Calculated properties

Q: What does GGA-PBEsol give for trirutile MgTa₂O₆ (compare: structure)?
A: The PBEsol equilibrium volume is 11.39 A^3/atom and the energy of formation ΔE_f (GGA-PBEsol) is -2.924 eV per atom.
Experimentally, it has a volume of 11.38 Å³/atom (diffraction).

Task: estimate the GGA-PBEsol result for Hf₇TiO₁₆ (Fm-3m) (compare: mixture).
Answer: PBEsol equilibrium volume 10.50 A^3/atom and energy of formation ΔE_f (GGA-PBEsol) -3.402 eV per atom

Task: estimate the GGA-PBEsol result for SrAg₅ (P6/mmm) (compare: elements).
Answer: PBEsol equilibrium volume 20.86 A^3/atom and energy of formation ΔE_f (GGA-PBEsol) -0.181 eV per atom
Experiment gives it a volume of 21.29 Å³/atom (diffraction).

Q: What does GGA-PBEsol give for Ti₅NbC₄ (C2/m) (compare: mixture)?
A: The PBEsol equilibrium volume is 12.02 A^3/atom, the energy of formation ΔE_f (GGA-PBEsol) is -0.756 eV per atom and the PBEsol max. site moment is 0.00 μB.

Q: What does GGA-PBEsol give for Zr₈SnSi₇ (P-1) (compare: mixture)?
A: The PBEsol equilibrium volume is 17.92 A^3/atom and the energy of formation ΔE_f (GGA-PBEsol) is -0.932 eV per atom.

Task: estimate the GGA-PBEsol result for Y₂Ni₅Si₃ (Ibam) (compare: elements).
Answer: PBEsol equilibrium volume 14.38 A^3/atom, energy of formation ΔE_f (GGA-PBEsol) -0.764 eV per atom and PBEsol max. site moment 0.00 μB

Q: What does GGA-PBEsol give for Sc8CN3 (R-3m) (compare: mixture)?
A: The PBEsol equilibrium volume is 15.90 A^3/atom and the energy of formation ΔE_f (GGA-PBEsol) is -1.182 eV per atom.

Task: estimate the GGA-PBEsol result for Ce₄Ni₃Pt (Pmm2) (compare: mixture).
Answer: PBEsol equilibrium volume 20.16 A^3/atom, energy of formation ΔE_f (GGA-PBEsol) -0.404 eV per atom and PBEsol max. site moment 0.11 μB